{"compound": "In3Al2GaSe4Te2", "system": "sheet", "method": "DFT (PBEsol)", "electron affinity (EA) [eV]": 4.04}
{"compound": "RuCoNiSi₆", "space_group": "P3m1, no. 156", "system": "at 10 GPa", "method": "DFT (PBE)", "mean atomic volume [Å^3/atom]": 13.1}
{"compound": "hexagonal Ni₂In", "space_group": "P6₃/mmc, no. 194", "system": "at 1.5 GPa", "method": "DFT (r2SCAN)", "mean atomic volume [Å^3/atom]": 13.5, "expt.": "Ni2In (P63/mmc) at ambient pressure: volume = 13.56 Å³/atom (diffraction)"}
{"compound": "Ti₅NbC₃N₃", "space_group": "Cm, no. 8", "method": "DFT (PBEsol)", "mean atomic volume [Å^3/atom]": 9.8}
{"compound": "WMoN", "space_group": "I4₁md, no. 109", "method": "DFT (PBEsol)", "lattice parameter a [Å]": 4.238, "cell length c [Å]": 7.920, "D_calc [g/cm³]": 13.72, "average nearest-neighbor distance [Å]": 2.088, "smallest first-neighbour distance of nitrogen [Å]": 2.087, "distance from N to its farthest first-shell neighbor [Å]": 2.122}
{"compound": "willemite-II silicon nitride", "space_group": "I4̄3d, no. 220", "system": "at 16 GPa", "method": "GFN1-xTB (tight binding)", "mean atomic volume [Å^3/atom]": 9.8, "expt.": "Si3N4 (P63/m) at ambient pressure: volume = 10.39 Å³/atom (150 K, diffraction)"}
{"compound": "Ga2BP3", "space_group": "Imm2", "system": "+1.5% biaxial strain in the (001) plane", "method": "HSE06@PBE", "calculated bandgap [eV]": 1.45}
{"compound": "InGa₃S₄", "space_group": "P3m1, no. 156", "method": "SevenNet-l3i5+D3(BJ) (machine-learned potential)", "Voigt–Reuss–Hill shear modulus [GPa]": 12.84, "E_VRH [GPa]": 34.07, "elastic stiffness coefficient c11 [GPa]": 89.13, "elastic stiffness coefficient c12 [GPa]": 39.71, "elastic stiffness coefficient c13 [GPa]": 8.51, "elastic stiffness coefficient c33 [GPa]": 40.41}